DFT results

cubic ScIrFeGa (space group F-43m, no. 216); HSE06 (remark: doubtful: the run may have ended in a false, metastable or unconverged electronic or spin state; without LO-TO splitting); highest zone-center phonon 295 cm-1
rhombohedral In2Sc2AlN5 (space group R3m, no. 160); r2SCAN; density 6.148 g/cm³; mean distance to the nearest neighbour 2.220 Å; lattice constant a 3.170 Å; lattice constant c 38.79 Å; mean distance from the In site to its 6 nearest neighbours 2.296 Å
rhombohedral Ga2SeS (space group R3m, no. 160), +2% biaxial strain in the (0001) plane, other dimensions held; r2SCAN+D3(BJ); mean distance to the nearest neighbour 2.412 Å; shortest distance from Se to its first shell of neighbours 2.451 Å; longest distance from Se to its first shell of neighbours 2.451 Å
rhombohedral SnZrI6 (space group R-3, no. 148); PBEsol (remark: without LO-TO splitting); highest zone-center phonon 161 cm-1
tetragonal Al2Se5 (space group I4/m, no. 87); PBEsol; volume 23.7 Å³/atom
monoclinic HfZrV10 (space group C2/m, no. 12), +1.6% biaxial strain in the (001) plane; LDA; density of states within about 0.4 eV of the Fermi level 1.642 states/eV per atom
orthorhombic ZnHgS2 (space group Pmn2_1, no. 31), -1.5% biaxial strain in the (001) plane; TASK; calculated smallest direct gap 1.714 eV
monoclinic Pb4Se2STe (space group Pm, no. 6); PBEsol; mean distance from the Pb site to its 4 nearest neighbours 2.992 Å
tetragonal Sr2PBr (space group I4_1/amd, no. 141); PBEsol (remark: doubtful); mean electronic relative permittivity 6.300; long-wavelength refractive index (mean over directions) 2.510
hexagonal Nb5Zn (space group P-62m, no. 189), on the lattice of Zr5Zn; r2SCAN; density of states within about 0.2 eV of the Fermi level 1.321 states/eV per atom; Drude plasma energy (mean over directions) 3.242 eV; Drude plasma energy (in the basal plane) 3.174 eV; Drude plasma energy (along c) 3.372 eV; resistivity times mean free path, ρλ (mean over directions) 12.84 10⁻¹⁶ Ω m²; resistivity times mean free path, ρλ (in the basal plane) 14.08 10⁻¹⁶ Ω m²
SrGa2S4 (space group I422); r2SCAN+D3(BJ)-ATM; volume 23.3 Å³/atom
orthorhombic Sr2PtO4 (space group Cmmm, no. 65); rMS-RPBEl; hole mass (harmonic mean over directions) 1.579 m_e
TiAlN2 (space group I41/amd); PBEsol; resistivity at 300 K 15.0 μΩ cm
rhombohedral Zn2Ga2O5 (space group R3m, no. 160), -1.5% biaxial strain in the (10-10) plane; DD-r2SCANH+SOC; calculated smallest direct gap 4.110 eV
orthorhombic FeAs2O (space group Pmc2_1, no. 26); rVV10; largest spin moment on one atom 2.879 μB
orthorhombic Rb2SbF5 (space group Cmcm, no. 63); r2SCAN (remark: doubtful); hole mass (harmonic mean over directions) 7.247 m_e
trigonal Sc3As2S (space group P-3m1, no. 164), +3.6% biaxial strain in the (0001) plane, other dimensions held; PET-OMAD-S (machine-learned potential); energy relative to the unstrained cell 29.95 meV/atom; mean in-plane stress, positive in tension 6.552 GPa
Pb6HgTe7 (space group I4/mmm); HISS+SOC; calculated smallest direct gap 0.338 eV
TaNb5N6 (space group R32); HSE06; density of states within about 0.4 eV of the Fermi level 0.041 states/eV per atom
trigonal Ag2CuAl3 (space group P3m1, no. 156); r2SCAN; resistivity at 300 K 7.4 μΩ cm
trigonal Li2Ta2SeS3 (space group P3m1, no. 156); TASK; electron effective mass 0.53 m_e
CdAt2 (space group R-3m), at 2 GPa; HSE06+D3; lowest optical phonon at the zone centre (negative if imaginary) 42.42 cm⁻¹
orthorhombic Pb4GeSn3 (space group Amm2, no. 38); rev-vdW-DF2 (remark: doubtful: it includes the strain energy of another functional's geometry); formation energy 0.21 eV/atom
orthorhombic GaO (space group Imm2, no. 44), -0.5% uniaxial strain along [010]; LDA; energy relative to the unstrained cell 0.112 meV/atom; uniaxial stress, positive in tension -0.497 GPa
beta-Al2TiO5, +1.5% biaxial strain in the (100) plane; HSE06; calculated band gap 4.80 eV
hexagonal Mg2CaBN3 (space group P6_3/mmc, no. 194), -0.5% biaxial strain in the (0001) plane; MACE-MPA-0 (machine-learned potential) (remark: without LO-TO splitting); highest zone-center phonon 1780 cm-1
Cu2InAlTe4 (space group I-42m); HISS+SOC; calculated band gap 1.23 eV
hexagonal TiAg3 (space group P6_3/mmc, no. 194), +2% biaxial strain in the (0001) plane; r2SCAN-L (remark: doubtful); mean in-plane stress, positive in tension 3.235 GPa
tetragonal Ca3AuSn2 (space group P4/mmm, no. 123); SevenNet-l3i5 (machine-learned potential); shear modulus (Hill average) 13.31 GPa; Young's modulus (Hill average) 36.17 GPa; elastic constant C11 61.18 GPa; elastic constant C12 24.81 GPa; elastic constant C13 39.11 GPa; elastic constant C33 59.50 GPa
orthorhombic MgCd2S2Se (space group Imm2, no. 44), at 1 GPa; PBEsol; volume 24.7 Å³/atom
tetragonal ScAl4N5 (space group I-4m2, no. 119); SCAN; electron effective mass 0.49 m_e
Cu2SnS3 (space group Imm2), +2% biaxial strain in the (001) plane; HISS; volume 20.4 Å³/atom [measured: unstrained Cu2SnS3 (Cc): volume = 20.06 Å³/atom (293 K, diffraction)]